Simulation summary

Within MS-B86bl, NbV2TiO8 [P2/m, No. 10] (at 5 gigapascals) is found to have a density of states within about 0.4 eV of the Fermi energy of 0.336 states/eV per atom, a spin polarization near EF of 97.09 % and a highest spin moment of any atom of 1.411 μ_B.

InSn2Te4 [P2/m, No. 10] was studied in DFT-HSE06, where its elastic Debye temperature θD equals 178.1 K.

As measured, SnO2 (P42/mnm) has a band gap of 3.5 eV (approximate), a shear modulus of 101.8 GPa (single crystal, average of measured elastic constants) and a Young's modulus of 263 GPa (298 K). Within DFT-HSE06, tin(IV) oxide [I-42d, No. 122] is found to have a theoretical direct band gap of 4.136 eV, a GH of 8.25 GPa, a modulus of elasticity (Hill average) of 21.16 GPa, a C11 of 36.26 GPa, a C12 of -0.21 GPa and a C13 of 12.82 GPa.

NbTi3N [Pm-3m, No. 221] was studied in DFT-HSE06, where its density of states within about 0.2 eV of the Fermi energy equals 0.384 states/eV per atom.

Within DFT-PBEsol, Ga2CuIr2FeTi2 [P-4m2, No. 115] (P-4m2 configuration, 100% heteroatomic pairs) (remark: doubtful) is found to have a spin polarization near EF of 13.63 % and a highest spin moment of any atom of 0.263 μ_B.

K4ThO4 [C2/m] was studied in HSE03, where its theoretical direct band gap equals 2.448 eV, its GH equals 17.36 GPa, its modulus of elasticity (Hill average) equals 43.75 GPa, its polycrystalline Poisson's ratio ν (Hill average) equals 0.260, its longitudinal wave velocity of the polycrystalline aggregate equals 3.680 km s⁻¹ and its polycrystalline transverse sound velocity equals 2.095 km s⁻¹.

Cu2Ni5Ru [P-6m2, No. 187] was studied in PET-OMat-S (machine-learned potential), where its E_form equals 0.13 eV atom⁻¹.

Hf3Zr3PtSb2 [P-62m] was studied in MS0, where its cell volume per atom equals 21.2 Å3/atom.

ordered AlP0.4Sb0.6 [Imm2, No. 44] was studied in DFT-r2SCAN, where its cell volume per atom equals 25.5 Å3/atom.

Within HISS, Ni3InSnS2 [R-3m] (+0.75% biaxial strain in the (0001) plane) is found to have a theoretical electronic band gap of 0.00 eV.

CrZrHf2N4 [Pmmm, No. 47] was studied in DFT-HSE06, where its theoretical electronic band gap equals 0.00 eV.

Within r2SCAN+D3(BJ), C9H14Cl6N2O4 [P21] (remark: doubtful) is found to have a hole effective mass (harmonic mean over directions) of 7.818 m_0.